Compound	Symmetry	Method	Result	experimental value
lanthanum ytterbium antimonide (La2Yb2Sb3)	I-4	GGA-PBEsol	fully quasi-harmonic average linear thermal expansivity at 300 K using the PBEsol functional 14.2 ×10⁻⁶ K⁻¹; PBEsol percentage of the other modes' thermal expansion cancelled at 300 K by phonons that stiffen on expansion 0.0 %	-
KAlSiO4	P31c	r²SCAN	density ρ 2.61 g/cm³; energy above the convex hull of competing phases -53 meV/atom; cohesive energy 5.95 eV atom⁻¹	KAlSiO4 (kaliophyllite): density = 2.61 g/cm³
TmIr3B2	P6/mmm	PBEsol, quasi-harmonic to first order	direction-averaged linear CTE at 300 K from PBEsol 8.5 ×10⁻⁶ K⁻¹; average linear thermal expansion coefficient from 300 to 1000 K calculated with PBEsol 9.4 ×10⁻⁶ K⁻¹; thermodynamic Gruneisen parameter γ_th from PBEsol at T = 300 K 2.46; thermal pressure coefficient αK_T at 300 K (PBEsol) 6.80 MPa/K	-
LiBaGe2	Pnma	r²SCAN	average volume per atom 26 A^3/atom	-
thallium barium copper oxide (TlBa2CuO4)	P4/mmm	r²SCAN	ΔE_f -1.8 eV atom⁻¹	-
Cu2SiTe3	Imm2	HSE	calculated band gap 0.0 eV	-
zirconium antimonide (Zr3Sb)	I-4	GGA-PBEsol	minimum directional plasma frequency 1.27 eV; largest principal value of the plasma frequency tensor 1.42 eV; root-mean-square Fermi speed ⟨v_F²⟩^(1/2) 1.42 10⁵ m/s; electron mean free path–resistivity product λρ_0 43.7 10⁻¹⁶ Ω m²; resistivity times electron mean free path along the axis where the product is smallest 39.5 10⁻¹⁶ Ω m²; resistivity scaling figure of merit ρ_0 × λ (worst axis) 46.1 10⁻¹⁶ Ω m²	-
praseodymium rhenium carbide (PrRe2C2)	Fddd	r²SCAN	density ρ 12.29 g/cm³; energy above the convex hull of competing phases 203 meV/atom; total density of states (TDOS) at E_F 0.43 per eV per atom	-
CoAsS	Pca21	r²SCAN	ΔE_f -0.5 eV atom⁻¹	-
Li2ZrTeO6	R-3	r²SCAN	ΔE_f -2.3 eV atom⁻¹	-
Na2(NH2)Br	Cmm2	the Bethe-Salpeter equation (on r2SCAN's bands)	lowest singlet exciton binding energy from the Bethe–Salpeter equation 0.743 eV; energy offset ΔE of the lowest optically bright exciton from the lowest singlet state 0.000 meV; first bright exciton's total oscillator strength 1.23 per nm³; oscillator strength f of the lowest-energy bright exciton, maximized over light polarization 3.7 per nm³; singlet–triplet exchange splitting of the lowest exciton 233.1 meV	-
CrOBr2	Immm	r2SCAN+rVV10	average volume per atom 20 A^3/atom	-
intermetallic SrAl2	Imma	r²SCAN	average volume per atom 25 A^3/atom	-
calcium titanium nitride (CaTiN2)	P4/nmm	r²SCAN	average volume per atom 14 A^3/atom	CaTiN2 (Pmmn): volume = 13.41 Å³/atom (293 K, diffraction)
Cr4ZnB4	Immm	r²SCAN	ΔE_f -0.3 eV atom⁻¹	-
Hg4ZrCl5	Cmmm	r2SCAN+D4, for the best-conducting or the mean polarisation	lowest plasmon energy ħω_p (highest-conductivity or averaged polarization) 3.31 eV	-